CuNiGaAl (space group #99), lattice parameters set to PdNiGaAl values / PBEsol / phonon resistivity ρph perpendicular to c at T = 300 K: 11.37 uOhm cm / c-axis ρe-ph at 300 K: 14.17 uOhm cm / λe-ph: 0.417 / mean free path le of conduction electrons at 300 K: 9.983 nm
Cs2H2TeSe (space group #1) / HSE06 / calculated Eg: 3.5 eV
Ta2Mo (space group #129) / EAM (force field) (remark: without LO-TO splitting) / highest phonon wavenumber at q = 0 (without LO–TO splitting): 194 cm⁻¹
Mg2Cd2HgTe5 (space group R3m), at 1.5 GPa / HSE06 / volume change: -3.521 %
Ir4Sn3Pb5 (space group #215) / HSE06 / volume: 23 Å³ per atom
HgZn3S4 (space group Cm) / HSE06 / calculated Eg: 2.2 eV
LuScCu2O2Te2 (space group #99) / PBEsol / average electron effective mass: 1.52 mₑ
Y2Ag2Te (space group #38) / r2SCAN / volume: 27 Å³ per atom
LuFCl2 (space group #15), at 12 gigapascals / r2SCAN / static dielectric constant κ: 9
SnPbSi2CGe3 (space group Cm) / PBEsol / volume: 22 Å³ per atom
Hf4CN2 (space group #139) / r2SCAN / phonon resistivity ρph perpendicular to c at T = 300 K: 40.42 uOhm cm / c-axis ρe-ph at 300 K: 34.23 uOhm cm / λe-ph: 0.759 / mean free path le of conduction electrons at 300 K: 3.449 nm
LuSeH (space group P-6m2) / PBEsol / calculated Eg: 1.1 eV
Hf3ZrCN3 (space group #221) / PET-OMat-S (machine-learned potential) / vL (polycrystal): 6.219 km/s / transverse elastic wave velocity in the polycrystal: 3.639 km/s / Debye temperature ΘD from the average sound velocity: 524.7 K
Mg2Si2P2SbAs (space group #1) / PBEsol+SOC (remark: doubtful: it includes the strain energy of another functional's geometry) / mixing enthalpy with respect to Cc MgSiPAs and Cc MgSiPSb: 8.267 meV/atom
GeSe (space group P-1) / LDA / volume: 25 Å³ per atom [experimental value: GeSe (Pnma): volume 22.57 Å³/atom (diffraction)]
rhombohedral graphite (C), ε = +2% along [11-20], all other strain components zero / rVV10 (remark: without LO-TO splitting) / highest phonon wavenumber at q = 0 (without LO–TO splitting): 1499 cm⁻¹ [experimental value: unstrained C (diamond, Fd-3m): highest zone-centre phonon 1332 cm⁻¹ (single crystal, T2g, Raman)]
V2MoFe (space group #225), lattice parameters set to V2CrFe values / r2SCAN+SOC / calculated Eg: 0.0 eV
In3PAs2 (space group #139) / PBEsol (remark: without LO-TO splitting) / highest phonon wavenumber at q = 0 (without LO–TO splitting): 229 cm⁻¹
Pb4SnTe5 (space group #166) / MACE-MPA-0 (machine-learned potential) / lowest zone-center optical phonon frequency (negative if imaginary): 28.35 cm⁻¹
Cd2Ge2AsP3 (space group #5) / PET-MAD-S 1.6 (machine-learned potential) / incompressibility: 68 GPa
Cs2BaPtO4 (space group #119) / MACE-MPA-0 (machine-learned potential) (remark: without LO-TO splitting) / highest phonon wavenumber at q = 0 (without LO–TO splitting): 614 cm⁻¹
Al7P3As2Sb2 (space group #160) / r2SCAN / volume: 24 Å³ per atom
zinc-blende GaN (space group #216), applied [110]–[001] shear of +2.4% / SevenNet-0+D3(BJ) (machine-learned potential) / elastic strain energy: 2.616 meV/atom / τ: 3.032 GPa
Ag2B2TeSe3 (space group #5) / PBEsol / average electron effective mass: 0.27 mₑ
V3MoS5Se3 (space group P3m1), on the lattice of W3MoS5Se3 / optB86b-vdW / magnetization M: 0.2 μB/atom
Ga4N3As (space group #156) / PET-OMAD-S (machine-learned potential) / volume: 14 Å³ per atom
GeS2 (space group #141) / HSE06 (remark: without LO-TO splitting) / highest phonon wavenumber at q = 0 (without LO–TO splitting): 454 cm⁻¹
wurtzite InN (space group P63mc), -1.5% uniaxial strain along [1-100] / PBEsol on HSE06 bands+SOC / electron mobility (directional average, 300 K): 5492 cm² V⁻¹ s⁻¹ / longitudinal electron mobility (parallel to stress, 300 K): 5390 cm² V⁻¹ s⁻¹ / average electron mobility perpendicular to the stress at 300 K: 5542 cm² V⁻¹ s⁻¹ / μp at 300 K (isotropic average): 96.04 cm² V⁻¹ s⁻¹ / μh along the stress axis at 300 K: 184.6 cm² V⁻¹ s⁻¹ / 300 K mobility of holes averaged over directions perpendicular to the stress: 51.76 cm² V⁻¹ s⁻¹ [experimental value: unstrained InN (P63mc): electron mobility 3100 cm²/(V s) (300 K); unstrained InN (wurtzite, P63mc): hole mobility 30 cm²/(V s) (300 K)]
FrScSe2 (space group #166) / r2SCAN+D3(BJ)-ATM / calculated lowest direct band-gap energy E_dir: 2.146 eV
L11 PtCu (space group R-3m), +4.5% biaxial strain in the (11-20) plane, other dimensions held / PET-OMAD-S (machine-learned potential) (remark: without LO-TO splitting) / highest phonon wavenumber at q = 0 (without LO–TO splitting): 183 cm⁻¹
La3Zn3Si2Ge (space group #155) / PET-OMAD-S (machine-learned potential) / transverse elastic wave velocity in the polycrystal: 2.749 km/s / Debye temperature ΘD from the average sound velocity: 324.6 K
bcc SF6 (space group #229), at 4 gigapascals / HISS / calculated lowest direct band-gap energy E_dir: 10.93 eV